First-principles data

DFT (r2SCAN) predicts that Mn₂Cu₅Ni₅ intermetallic (Pmc2₁, No. 26) (2/2 superlattice) has a V/N of 11.5 Å³ per atom.

rev-vdW-DF2 predicts that molybdenum hemicarbide (Mo₂C) (P3̄m1, No. 164) has a V/N of 12.5 Å³ per atom.

rVV10 predicts that ruthenium diboride (RuB₂) (Pmmn, No. 59) has a V/N of 9.2 Å³ per atom. Experimentally, it has a volume of 8.97 Å³/atom (diffraction).

MACE-MPA-0 (machine-learned potential) predicts that Pt₃PdCoNiGe₆ (Pm, No. 6) has a V/N of 15.2 Å³ per atom.

DFT-PBEsol gives Zr₂Mn₂Co₂SnPb (P4̄m2, No. 115) (1/1 superlattice) (remark: not the ground state; doubtful: the cells may be in different spin or electronic states, so their differences needn't come from the stated change) a V/N of 15.8 Å³ per atom.

PET-OMat-S+D3(BJ) (machine-learned potential) predicts that TiCl₂I₂ (Cmmm, No. 65) has a V/N of 29.1 Å³ per atom.

DFT (LDA) gives the hafnium silver nitride Hf₂AgN (P6₃/mmc, No. 194) a V/N of 15.1 Å³ per atom.

hybrid DFT (HSE06) gives GeSi₃ (I4̄2d, No. 122) a V/N of 20.7 Å³ per atom.